First-principles data

1. PdAu [R-3m, no. 166], +0.75% (0001) biaxial strain: DFT (PBEsol) cell volume per atom 16 Å^3/atom
2. ordered In0.5Al0.5N [P3m1, no. 156], +2% (0001) biaxial strain: GW (G₀W₀@PBE) calculated minimum vertical band gap 1.725 eV; vs measured: In0.5Al0.5N (alloy, wurtzite, P63mc): optical gap = 2.56 eV (film, sputtered on sapphire, degenerate n-type 10^20-10^21 cm-3, Burstein-Moss shifted)
3. β-TiPt: DFT (LDA) electronic DOS in a window of about ±0.2 eV centered on the Fermi energy 1.400 states/eV per atom, average vF 4.001 10⁵ m/s
4. SrZnOsO4 [I4mm, no. 107], P = 1.5 GPa: AM05 calculated band gap 0.0 eV
5. FeNbSe4 [P2/m, no. 10]: DFT (PBEsol) total magnetic moment per atom 0.0 Bohr magnetons per atom
6. ordered InSb0.25As0.75 [P-43m, no. 215]: DFT (PBE) E_f -0.2 eV atom⁻¹
7. ScGaO3 [R3c], at 5 GPa: CHGNet 0.3.0 (machine-learned potential) cell volume per atom 11 Å^3/atom
8. 1T-TiSe2, +3% (0001) biaxial strain: PBE+D3(BJ) electronic DOS in a window of about ±0.2 eV centered on the Fermi energy 0.298 states/eV per atom, average vF 3.477 10⁵ m/s, strain energy 14.46 meV per atom, ⟨σ∥⟩ (tension positive) 3.799 GPa
9. In4Ga3As7 [R3m], -2% biaxial strain in the (0001) plane: DFT (PBEsol) cell volume per atom 25 Å^3/atom
10. CoPbH3 [Cmcm, no. 63], P = 1 GPa: vdW-DF electronic DOS in a window of about ±0.2 eV centered on the Fermi energy 0.452 states/eV per atom
11. t-Te, +2% biaxial strain in (0001), no Poisson relaxation: WC (remark: doubtful: the gap is so narrow that the bands may be inverted) CBM effective mass 0.06 mₑ; vs measured: unstrained Te (P3121): electron mass = 0.08 m_e (density-of-states)
12. TaWTe8 [P422, no. 89], -0.5% uniaxial deformation along [001]: DFT (r2SCAN) cell volume per atom 30 Å^3/atom
13. CdCl2-type NiCl2 [R-3m], +1% biaxial strain in the (0001) plane: rev-vdW-DF2 cell volume per atom 20 Å^3/atom; vs measured: unstrained NiCl2 (R-3m): volume = 20.31 Å³/atom (diffraction)
14. Cu2O [Pn-3m], +1.5% uniaxial strain along [111]: DFT (PBE) strain energy -0.119 meV per atom, σ_uniaxial (tensile > 0) -0.096 GPa
15. CuAu-ordered Ga0.5Al0.5As [P-4m2, no. 115], +3% uniaxial deformation along [100]: GFN1-xTB (tight binding) strain energy 4.548 meV per atom, σ_uniaxial (tensile > 0) 2.059 GPa
16. GaB2N2P [Cm]: HSEsol calculated band gap 2.2 eV